Simulation summary

formula & space group & system & functional & remark & result & experimental value \\
\hline
MnTiO$_{3}$-II & - & - & GGA-PBE & - & max. atomic spin moment m$_{s}$ 4.267 μ_B & ordered moment 3.9 μB (for Mn, at 2 K, by neutron diffraction) \\
Sc$_{3}$Ga$_{2}$AlN$_{6}$ & Cm & neutral vacant Sc site (site 1 of 3), 36-atom cell, from the pure elements & r2SCAN+rVV10 & doubtful: it includes the strain energy of another functional's geometry & formation enthalpy 9.62 eV & - \\
InSbSeTe$_{2}$ & R3m & two-dimensional crystal, 2 layers & PBE+D3(BJ) & doubtful & CBM depth below vacuum 4.21 eV & - \\
orthorhombic Mo$_{2}$C & - & - & GGA-PBE & - & enthalpy of formation -0.19 eV/atom & formation enthalpy -52.3 kJ/mol, or -0.181 eV/atom (orthorhombic, 298 K) \\
zinc-blende GaN & F-43m & (110) surface, 8.0 Å film & DFT-LDA & - & CBM depth below vacuum 4.51 eV & GaN (P63mc): electron affinity 4.1 eV (n-type) \\
W$_{2}$Mo$_{2}$S$_{7}$Te & Cm & neutral vacant S site (site 2 of 7), 24-atom cell & HSEsol & - & theoretical largest spacing between adjacent energy levels near the Fermi level 0.434 eV; theoretical gap between the highest occupied and lowest unoccupied levels 0.434 eV & - \\
SnGeSi$_{10}$ & Pm & - & MACE-MPA-0 (machine-learned potential) & - & Voigt–Reuss–Hill shear modulus 42.86 GPa; Young's modulus (Voigt–Reuss–Hill average) 109.3 GPa; largest normal-mode wavenumber at the simulation cell's Brillouin-zone center 423.5 1/cm; ΔH$_{mix}$ relative to GeSi$_{5}$ (P2/m) and SnSi$_{5}$ (P2/m) -0.932 meV per atom; Poisson's ratio (Voigt–Reuss–Hill average) 0.275; Vickers hardness H$_{V}$ from an empirical formula 6.472 GPa & - \\
W2Mo2S3Se5 & P3m1 & Bi substituting for W (next to 6 Se), 1 in 6 & DFT-LDA & - & theoretical gap between the highest occupied and lowest unoccupied levels 0.000 eV & - \\
CdZn$_{2}$S$_{2}$Se & P3m1 & - & HSE & - & theoretical largest spacing between adjacent energy levels near the Fermi level 2.375 eV; theoretical gap between the highest occupied and lowest unoccupied levels 2.375 eV & - \\
(010)-oriented InAlN$_{2}$ surface & Pna2$_{1}$ & 13.3 Å film & GGA-PBEsol & - & surface formation energy 1.88 J m-2 & - \\
(001)-oriented B20 NiSi surface & - & 9.0 Å film & DFT-LDA & - & work function 4.85 eV & NiSi (Pnma): work function 4.84 eV (approximate value) \\
(10-11)-oriented W$_{6}$Cr$_{7}$ surface & R-3m & 12.4 Å film & GGA-PBE & doubtful & average nearest-neighbor distance ⟨d$_{NN}$⟩ 2.458 Å; distance between the top and bottom atomic planes of the slab 11.33 Å; separation of the closest pair of atoms 2.190 Å & - \\
KFeS$_{2}$ & C2/c & Se replacing S, 1 in 16 & GGA-PBE & doubtful & total spin moment per cell 0.000 μ_B & - \\
CaPbSnHfO$_{6}$ & Pmm2 & - & GGA-PBEsol & - & average electron effective mass 0.63 m₀ & - \\
GaSe & - & neutral vacant Ga site in a sheet, under -0.8% of biaxial strain in its plane, 36-atom cell & DFT-LDA & - & work function 5.76 eV & - \\
AlIn$_{3}$As$_{4}$ & P-43m & - & PW91 & - & volume 27.8 A^3/atom & - \\
(11-20)-oriented LuAuGe surface & P6$_{3}$mc & 4.4 Å film & r²SCAN & - & DOS within ~0.2 eV of E$_{F}$ 0.300 states/eV per atom & - \\
InGaN$_{2}$ & C2/m & - & DFT-LDA & doubtful: the gap is so narrow that the bands may be inverted & average electron effective mass 0.31 m₀ & - \\
fluorite SrF2 & Fm-3m & (110) surface, 8.0 Å film & GGA-PBEsol & doubtful: it includes the strain energy of another functional's geometry & surface formation energy 0.57 J m-2 & SrF2 (fluorite, Fm-3m): surface energy 0.26 J/m² (controlled cleavage) \\
BC$_{2}$N & P222$_{1}$ & neutral vacant N site, under -0.8% of biaxial strain in the (010) plane, 64-atom cell & GGA-PBEsol & - & total spin moment per cell 1 μ_B; max. atomic spin moment m$_{s}$ 0.176 μ_B & - \\
SrCuSb & P63/mmc & (11-20) surface, 8.9 Å film & GGA-PBEsol & - & ionization potential 3.69 eV & - \\
(100)-oriented TaWSi$_{4}$ surface & C2/m & 4.0 Å film & r²SCAN & doubtful: it includes the strain energy of another functional's geometry & surface formation energy 2.26 J m-2 & - \\
1T-SnSe$_{2}$ & - & two-dimensional crystal, 1 layer & r2SCAN+rVV10 & - & m$_{h}$* (harmonic average over directions) 0.362 m₀ & - \\
GeSi$_{3}$O$_{8}$ & Cmmm & neutral Li interstitial, 24-atom cell, from the pure elements & AM05 & doubtful: it includes the strain energy of another functional's geometry & formation enthalpy 2.27 eV & - \\
(11-20)-oriented Zr$_{2}$CN surface & R-3m & 4.9 Å film & optB88-vdW & doubtful: it includes the strain energy of another functional's geometry & surface formation energy 3.34 J m-2 & - \\
C40 VSi2 & P6422 & - & PET-OMat-S (machine-learned potential) & - & volume 12.8 A^3/atom & volume 12.82 Å³/atom (diffraction) \\
(11-20)-oriented AgCuCl$_{2}$ surface & P3m1 & 5.9 Å film & GGA-PBE & - & CBM depth below vacuum 4.02 eV & - \\
Ga$_{5}$AlN$_{4}$P$_{2}$ & P3m1 & - & r²SCAN & - & DOS within ~0.4 eV of E$_{F}$ 0.048 states/eV per atom & - \\
In$_{2}$Ga$_{2}$AlP$_{5}$ & Cm & neutral Ga on the P site (next to 2 Al, 1 Ga and 1 In), 30-atom cell & GGA-PBEsol & doubtful & total spin moment per cell 0.303 μ_B; max. atomic spin moment m$_{s}$ 0.048 μ_B & - \\
SnSSe & P21/m & sheet, 2 layers & r2SCAN+rVV10 & - & ionization potential 6.42 eV & - \\
GaAl2As3 & Cm & neutral As vacancy (site 3 of 6), 36-atom cell & GGA-PBEsol & - & theoretical largest spacing between adjacent energy levels near the Fermi level 0.445 eV; theoretical gap between the highest occupied and lowest unoccupied levels 0.000 eV & - \\
CdBeSeTe & P3m1 & (11-20) surface, 12.5 Å film & PBE0@PBE & - & ionization potential 6.34 eV & - \\